{"compound": "tetragonal KAuF4", "space_group": "I4/mcm, no. 140", "method": "HSE06@PBE", "theoretical widest gap near the Fermi level [eV]": 4.456, "theoretical gap between filled and empty levels [eV]": 4.456}
{"compound": "trigonal MgZnO2", "space_group": "P3m1, no. 156", "method": "HSE06@PBE", "theoretical widest gap near the Fermi level [eV]": 3.318, "theoretical gap between filled and empty levels [eV]": 3.318, "experiment": "Mg0.5Zn0.5O (alloy): band gap = 4.5 eV (film, metastable solid solution)"}
{"compound": "tetragonal WO3", "space_group": "P-421m, no. 113", "method": "HSE06 hybrid DFT", "theoretical widest gap near the Fermi level [eV]": 2.172, "theoretical gap between filled and empty levels [eV]": 2.172, "experiment": "WO3 (P21/c): band gap = 2.7 eV"}
{"compound": "rhombohedral Pb2SeTe", "space_group": "R-3m, no. 166", "system": "Li_Pb defect, 1 out of 14", "method": "TPSS", "theoretical widest gap near the Fermi level [eV]": 0.749, "theoretical gap between filled and empty levels [eV]": 0.000, "experiment": "undoped PbSe0.5Te0.5 (alloy, Fm-3m): band gap = 0.3 eV (300 K, optical gap)"}